Task: estimate the GGA-PBEsol result for Ba1 O3 Ta1 (space group Pm3̄m, no. 221).
Answer: density of states within about 0.2 eV of the Fermi level 0.229 states/eV per atom, shear modulus (Hill average) 96.67 GPa, Young's modulus (Hill average) 249.1 GPa, elastic constant C11 377.9 GPa, elastic constant C12 105.3 GPa and elastic constant C44 76.60 GPa

Task: estimate the GGA-PBEsol result for MoVN2 (space group P4/mmm) (at 2.5 GPa).
Answer: volume 9.2 Å³ per atom

Task: estimate the DFT-LDA result for Co5 Ni1 Pd2 (space group P3m1, no. 156) (+1.5% biaxial strain in the (0001) plane).
Answer: strain normal to the (0001) plane -1.086 %

As measured, Cu2GeS3 (Cc) has a = 5.3 Å (on the paper's own axes). As measured, unstrained Cu2GeS3 (Cc) has a density of 4.36 g/cm³.
Q: What does GGA-PBEsol give for monoclinic Cu2GeS3 (space group Cc) (+1% biaxial strain in the (001) plane)?
A: The lattice constant a is 6.448 Å, the lattice constant b is 11.24 Å, the lattice constant c is 6.383 Å, the density is 4.506 g/cm³, the mean distance to the nearest neighbour is 2.249 Å and the shortest distance from S to its first shell of neighbours is 2.228 Å.

Q: What does SevenNet-0 (machine-learned potential) give for Ga5AlPAs5 (space group P3m1)?
A: The volume is 23.2 Å³ per atom.

Experimentally, unstrained SiO2 (P6222) has a volume of 13.23 Å³/atom (diffraction).
Q: What does GGA-PBE give for SiO2 (space group P6222) (-1% biaxial strain in the (10-10) plane)?
A: The volume is 13.8 Å³ per atom.

Q: What does GGA-PBEsol give for Ge1 Si3 Ti2 (space group C2, no. 5)?
A: The formation energy is -0.61 eV per atom.

Task: estimate the PBE+D3(BJ) result for Se1 Te1 W1 (space group P6̄m2, no. 187).
Answer: lattice constant a 3.385 Å, lattice constant c 13.28 Å, density 9.839 g/cm³, mean distance to the nearest neighbour 2.631 Å, shortest distance from Se to its first shell of neighbours 2.555 Å and longest distance from Se to its first shell of neighbours 2.555 Å

Experimentally, HfSiO4 (I41/amd) has a volume of 10.73 Å³/atom (diffraction).
Q: What does GGA-PBE give for hafnium silicate (space group Cmmm, no. 65)?
A: The volume is 10.3 Å³ per atom.

Q: What does GGA-PBEsol give for Li3 Nb1 O8 (space group I4̄2m, no. 121)?
A: The volume is 10.5 Å³ per atom.

Task: estimate the GGA-PBEsol result for TlGaSeTe (space group Pm).
Answer: energy relative to the Fmmm order 0.025 meV/atom

Task: estimate the PET-OMAD-S+D3(BJ) (machine-learned potential) result for brookite TiO2 (space group Pbca) (+1.5% uniaxial strain along [010]).
Answer: energy relative to the unstrained cell 1.161 meV/atom and uniaxial stress, positive in tension 2.455 GPa